We ran DFT-PBEsol on a (1 0 0)-oriented surface of KAgSb₂S₄ in C2 (10.2 Å thick) and found that its calculated smallest direct gap is 1.370 eV. When a slab cut parallel to the (0001) plane of SiO₂ (~7 Å thick, outermost O replaced by Se) is calculated with DFT-PBE, the calculated smallest direct gap is 2.354 eV. In experiments on bulk CdSnO3 (Pnma), the band gap is 3.0 eV (powder). We ran HSE06@PBE on a (1 0 0)-oriented surface of CdSnO₃ in C2/m (11.6 Å thick) and found that its calculated smallest direct gap is 2.164 eV. We ran optB88-vdW on a (1 0 0)-oriented surface of HfGeO₄ in Cmmm (13.1 Å thick) and found that its calculated smallest direct gap is 0.860 eV. We ran r2SCAN+D3(BJ) on an ultrathin sheet of ordered InSe₀.₅S₀.₅ in R3m (N = 4 layers) and found that its calculated smallest direct gap is 1.167 eV. We ran DFT (LDA) on a (112̄0)-oriented surface of ordered Cd₀.₇₅Zn₀.₂₅Se in P3m1 (6.3 Å thick) and found that its calculated smallest direct gap is 1.807 eV. When an ultrathin sheet of HSnPO₃ in Cc (1L) is calculated with HSE06@PBE, the calculated smallest direct gap is 5.225 eV. We ran DFT-HSE06 on TiRuTe in F-43m and found that its calculated smallest direct gap is 1.849 eV.